We ran PBEsol on a beta-PtI₂(001) slab (10.2 Å film) and found that its surface energy σ is 0.47 J/m².

We ran PBEsol on ordered Al₀.₅Ga₀.₅N in Cm and found that its calculated density is 4.742 g/cm^3, its mean distance to the closest neighbouring atom is 1.905 Å, its cell parameter a is 11.55 Å, its lattice parameter b is 3.148 Å, its lattice constant c is 5.445 Å and its β (conventional cell) is 118.1 deg.

When RbTlSnF₆ (rubidium thallium tin fluoride) in P3m1 is calculated with PBE, the theoretical bandgap is 4.86 eV.

We ran PBE on a delafossite PdCoO₂(112̄0) slab in R3̄m (7.0 Å film) and found that its surface energy σ is 1.55 J/m².

When an ordered PtGe₀.₅Si₀.₅(100) slab in Pmn2₁ (7.2 Å film) is calculated with LDA, the mean distance to the closest neighbouring atom is 2.390 Å, the geometric slab thickness excluding atomic radii is 5.758 Å and the shortest nearest-neighbor distance is 2.327 Å.

When an ordered Cd₀.₂₅Zn₀.₇₅O(010) slab in Cm (8.3 Å film) is calculated with PBE, the theoretical minimum direct energy gap is 1.031 eV. Experimentally, Cd0.25Zn0.75O (alloy, P63mc) has a band gap of 2.46 eV (film, near-band-edge luminescence).

We ran LDA on a neutral Co vacancy in B20 CoSi in P213 (32-atom cell) and found that its theoretical E_gap (HOMO-LUMO) is 0.000 eV.

When the (100) surface of rutile-type ZrO2 in P42/mnm (12.3 Å film) is calculated with PW91, the EA is 3.92 eV. Measurements on ZrO2 (phase not stated) find an electron affinity of 2.4 eV.